| compound | space group | case | theory | remark | calculated band-gap energy [eV] | experiment |
|---|---|---|---|---|---|---|
| N2SeS2O2 | C2/c | - | r²SCAN+rVV10 | - | 1.65 | - |
| Ba2YAgO4 | P4/mmm | at 10 GPa | HSEsol | - | 2.79 | - |
| quartz-type GeO<sub>2</sub> | - | - | DD-r²SCANH | - | 7.45 | band gap = 6.6 eV (hexagonal, quartz type) |
| PdGa2F8 | C2/m | at 4 GPa | SCAN0 | - | 3.96 | - |
| ordered PbS<sub>0.25</sub>Se<sub>0.25</sub>Te<sub>0.5</sub> | #139 | - | B1WC | - | 0.82 | - |
| C7H8Cl2O4 | C2 | - | HSE06+D3 | - | 5.33 | - |
| Hf<sub>4</sub>Mn | #72 | under biaxial strain of -1% in the (001) plane | PBEsol+DMFT | - | 0.00 | - |
| Cs<sub>3</sub>ScF<sub>6</sub> | #225 | at the lattice parameters of Rb<sub>3</sub>ScF<sub>6</sub> | DFT (r2SCAN) | - | 7.48 | - |
| Rb<sub>5</sub>RhSO<sub>2</sub> | #123 | - | DFT (PBEsol) | - | 0.83 | - |
| InYAl<sub>2</sub>N<sub>4</sub> | #156 | under biaxial strain of +1.5% in the (0001) plane | M06-2X | - | 5.15 | - |
| MnO | #8 | under 8 GPa | N12 | - | 0.29 | MnO (Fm-3m) at ambient pressure: band gap = 4.13 eV (powder, UV-vis spectroscopy) |
| LaF<sub>2</sub>I | #166 | under biaxial strain of -1.5% in the (0001) plane | HSE06+D3 | - | 4.66 | - |
| Tl2InBr4Cl | I4mm | - | hybrid DFT (HSE06) | doubtful: it relaxed to a cell whose proportions differ from the given one's by over 8% | 3.97 | - |
| La<sub>2</sub>SnBr<sub>2</sub> | #166 | - | HSE06+D3 | - | 0.54 | - |
| ZrS3 | P21/m | -2.25% uniaxial strain along [001] | rev-vdW-DF2 | - | 1.11 | unstrained ZrS3 (ZrSe3 type, P21/m): optical gap = 2.2 eV (optical absorption) |
| W<sub>2</sub>TiMoS<sub>8</sub> | #156 | under biaxial strain of -0.8% in the (0001) plane | hybrid DFT (HSE06) | - | 0.00 | - |
| CaLaIrZn | Amm2 | -2.25% uniaxial strain along [001] | HSEsol+SOC | - | 0.00 | - |
| SiI<sub>4</sub> | #121 | - | PBEsol+D3 | - | 2.47 | - |
| Li<sub>3</sub>BiO<sub>4</sub> | #217 | at the lattice parameters of Li<sub>3</sub>NbO<sub>4</sub> | MGGAC | - | 2.57 | - |
| La2Hf2SiO9 | C2/m | on the lattice of La2Ti2SiO9 | GW (G0W0 from r²SCAN) | - | 6.06 | - |
| Ba<sub>2</sub>LaTaO<sub>6</sub> | #14 | under biaxial strain of +2.4% in the (010) plane | hybrid DFT (HSE06) | - | 5.01 | - |
| Ti<sub>3</sub>Cr<sub>2</sub>C<sub>2</sub>N<sub>3</sub> | #107 | - | hybrid DFT (HSE06) | - | 0.00 | - |
| Li<sub>6</sub>Cu<sub>2</sub>In | #71 | at the lattice parameters of Cu<sub>2</sub>Au<sub>6</sub>In | DFT (PBEsol) | - | 0.00 | - |
| Sr4CaZn | P4/mmm | - | hybrid DFT (HSE06) | - | 0.00 | - |